Calculated properties

WTi2S2Se4 [P3m1] / rev-vdW-DF2 / ΔH_f -0.95 eV per atom
tetragonal In9LaCa2 [I4/mmm, tetragonal], I4/mmm chemical order, 56% hetero-pairs / r2SCAN+SOC (remark: doubtful: it includes the strain energy of another functional's geometry) / ΔE relative to the P4/mmm configuration 3.090 meV atom⁻¹
Sr2LiAgIn4Pb2 [Amm2] / HSE06 / calculated band-gap energy 0.00 eV
orthorhombic Mg3CdO4 [Pmm2, orthorhombic] / PBEsol / static k value 7.0
Ba2Cu3Se2Te2 [I4/mmm], on the lattice of Ba2Ag3Se2Te2 / r²SCAN / N(E) within ~0.2 eV of E_F 0.363 states/eV per atom
orthorhombic TaLiO3 [Cmmm, orthorhombic] / AM05 / V/N 12.7 A^3/atom [observed: TaLiO3 (R3c): volume = 10.56 Å³/atom (diffraction)]
tetragonal Ag2Pd3 [P4/mmm, tetragonal], +1% isotropic strain within the (001) plane / r²SCAN / strain along the (001) plane normal -1.472 %
tetragonal La2Mg2Sb2As [I4/mmm, tetragonal] / HSE06 / N(E) within ~0.2 eV of E_F 0.315 states/eV per atom / G_VRH 34.28 GPa / Young's modulus (Voigt–Reuss–Hill average) 84.99 GPa / single-crystal elastic constant C11 118.7 GPa / single-crystal elastic constant C12 30.34 GPa / single-crystal elastic constant C13 20.36 GPa
PbHg2BeTe4 [R3m] / HSE06 / V/N 34.4 A^3/atom
tetragonal Pt6Ni2Co3Rh [I4/mmm, tetragonal] / PBEsol+DMFT / max. long-lived d moment (PM state) 1.490 Bohr magnetons / max. instantaneous d moment 1.885 Bohr magnetons / quasiparticle mass enhancement factor m*/m_b 2.612
monoclinic Al5Cu2Ag2Ir [Cm, monoclinic] / PET-OMat-S (machine-learned potential) / G_VRH 46.35 GPa / Young's modulus (Voigt–Reuss–Hill average) 121.0 GPa / Poisson's ratio (Voigt–Reuss–Hill average) 0.305 / speed of sound (longitudinal, polycrystalline) 4.851 km s⁻¹ / transverse wave speed c_T in a polycrystalline solid 2.569 km s⁻¹ / θ_D from the mean sound velocity 340.4 K
Au2ZnSiSe2Te2 [C2] / PBEsol / calculated smallest direct gap 0.880 eV
Fe2S3N [Cc] / PBEsol / ΔH_f -0.39 eV per atom
stibivanite-2M (Sb2VO5), spins antiparallel between neighbouring (001) planes / PBEsol / net magnetic moment μ 0.00 Bohr magnetons per atom
tetragonal Cd3NiTi8 [P4/mmm, tetragonal] / PBEsol / ΔH_f -0.15 eV per atom
triclinic GaSH [P1, triclinic] / RPA@r2SCAN (remark: doubtful: it includes the strain energy of another functional's geometry) / ΔH_f -0.58 eV per atom
UPd2Si2 [I4/mmm], +2.4% biaxial strain in the (001) plane / r²SCAN (remark: doubtful: the cell isn't fully relaxed) / N(E) within ~0.4 eV of E_F 0.598 states/eV per atom / largest single-site spin moment (m_max) 2.459 Bohr magnetons / elastic strain energy -22.95 meV atom⁻¹ / average in-plane stress (σ_xx + σ_yy)/2 (tensile > 0) 1.115 GPa [observed: unstrained UPd2Si2 (ThCr2Si2 type, I4/mmm): ordered moment = 2 μB (for U)]
Ti13Fe3 [Amm2] / MACE-MPA-0 (machine-learned potential) / lowest zone-centre optic mode frequency (negative when imaginary) 79.17 cm^-1
trigonal TlSrO6I [P312, trigonal], uniaxial strain ∥ [1-100]: -1% / HSE06 / calculated smallest direct gap 3.432 eV / elastic strain energy 0.584 meV atom⁻¹ / axial stress under uniaxial loading (tensile positive) -1.123 GPa
Y6CuAuAl4 [I4/mmm] / r2SCAN+rVV10 / ΔH_f -0.49 eV per atom
monoclinic Ti3Te4 [C2/m, monoclinic], in the unit cell of Ga3Te4 / PBEsol / net magnetic moment μ 0.55 Bohr magnetons per atom
hexagonal BiAu [P6_3/mmc, hexagonal] / HISS+SOC / V/N 25.5 A^3/atom
cubic Ir7Sb [Fm-3m, cubic] / PET-OMat-S (machine-learned potential) / bulk modulus 298 GPa
Ga6BAs7 [R3m] / r²SCAN / theoretical density 5.259 g/cm^3 / average nearest-neighbor distance ⟨d_NN⟩ 2.368 Å / a-axis length 3.930 Å / unit-cell parameter c 67.53 Å / avg. NN distance at the Ga site (4 neighbors) 2.430 Å